Calculated properties

PBE run on Fe7Ni [P4/mmm], +3% shear strain between [110] and [001] finished: net spin moment = 2.22 μB/atom
WC run on Fe₂CoNi [#47], +0.5% axial strain in the [010] direction finished: net spin moment = 1.84 μB/atom
r2SCAN run on CoC₂N₂S₂, 2D slab, +6% in-plane uniaxial strain perpendicular to the shortest lattice vector finished: net spin moment = 0.43 μB/atom
PBEsol run on FeCoMn₂ [#225] finished: net spin moment = 1.74 μB/atom
PBE run on CoPt2Ni [Pmmm] finished: net spin moment = 0.81 μB/atom
PBE run on VPd3 [I4/mmm], on the lattice of MnPd3 finished: net spin moment = 0.26 μB/atom
revPBE run on Mn₃Zn₂Tl [#123] finished: net spin moment = 1.73 μB/atom
PBE run on MnCuCd₂ [#123] finished: net spin moment = 0.91 μB/atom
rev-vdW-DF2 run on VWSSe₃ [#156] finished: net spin moment = 0.02 μB/atom
LAK run on FeNi₂ [#139] finished: net spin moment = 1.45 μB/atom; vs experiment: FeNi2 (alloy, Fm-3m): saturation moment per atom = 1.444 μB (2 K, SQUID)
WC run on Fe₆PtGe [#123], -1.6% axial strain in the [001] direction finished: net spin moment = 1.79 μB/atom
optB88-vdW run on CoNi₆Cu [#123], -0.8% axial strain in the [001] direction finished: net spin moment = 0.61 μB/atom
PBEsol run on Fe₂Co₄InAl [#166], biaxially strained by +1.2% in the (0001) plane finished: net spin moment = 1.25 μB/atom
optB86b-vdW run on MnAu₂ [#139], (001) biaxial strain, ε∥ = +2.4%, ε⊥ = 0 finished: net spin moment = 1.36 μB/atom; vs experiment: unstrained MnAu2 (I4/mmm): saturation moment per atom = 1.16 μB (in a saturating field, field-induced ferromagnetic state, above 20 kOe)
r2SCAN run on FeBiO₃ [#221] finished: net spin moment = 0.81 μB/atom; vs experiment: FeBiO3 (perovskite): saturation moment per atom = 0.01 μB (in a saturating field, 5 K, weak ferromagnetism of canted antiferromagnet, epitaxial film, SQUID magnetometry)
PBE run on Fe₅Ni [#65], under 7.5 GPa finished: net spin moment = 2.25 μB/atom